Within HSE06 hybrid DFT, CuHfSi (P6$_3$/mmc) is found to have a volume of 15.4 Å³ per atom.
Within r2SCAN meta-GGA, Mo7Co6 (R-3m) (+3% uniaxial strain along [1-100]) is found to have a volume of 13.0 Å³ per atom.
In the lab, CV2 (Pbcn) at ambient pressure shows a volume of 10.99 Å³/atom (diffraction). Within DFT (PBEsol), zeta-Fe2N-type CV$_2$ (at a pressure of 5 GPa) is found to have a volume of 10.4 Å³ per atom.
Experiment gives unstrained Ca2GeO4 (Pnma) a volume of 14.46 Å³/atom (295 K, diffraction). Within HSE06 hybrid DFT, K2NiF4-type calcium orthogermanate (-1.5% (001) biaxial strain) is found to have a volume of 11.4 Å³ per atom.
CoFeBi2O8 (Cmmm) (+0.75% biaxial strain in the (100) plane) was studied in MACE-MPA-0 (machine-learned potential), where its volume equals 12.5 Å³ per atom.
Within PET-OMat-S (machine-learned potential), MgIrSn2 (Cmcm) (-1.5% uniaxial strain along [001]) is found to have a volume of 20.8 Å³ per atom.
C$_6$Ta$_3$Ti$_2$W (P$\bar{3}$m1) (-0.5% uniaxial strain parallel to [11$\bar{2}$0]) was studied in DFT (PBEsol), where its volume equals 10.5 Å³ per atom.
Within r²SCAN+rVV10, PtS$_3$SnTe (P3m1) (-1.6% uniaxial strain parallel to [11$\bar{2}$0]) is found to have a volume of 22.9 Å³ per atom.
Rb2NaTa3S9 (P-3m1) was studied in r2SCAN meta-GGA, where its volume equals 22.8 Å³ per atom.
CaLa$_2$P$_4$Ti (P2/m) was studied in r2SCAN meta-GGA, where its volume equals 23.4 Å³ per atom.
ordered Zr$_{0.75}$Ti$_{0.25}$Se$_2$ (Cmmm) (+1.5% uniaxial strain parallel to [010]) was studied in HSE06 hybrid DFT, where its volume equals 25.8 Å³ per atom.
As measured, ClKO4 (Pnma) has a volume of 14.80 Å³/atom (120 K, diffraction). Within MACE-MPA-0 (machine-learned potential), ClKO$_4$ (P4$_2$/nmc) is found to have a volume of 17.2 Å³ per atom.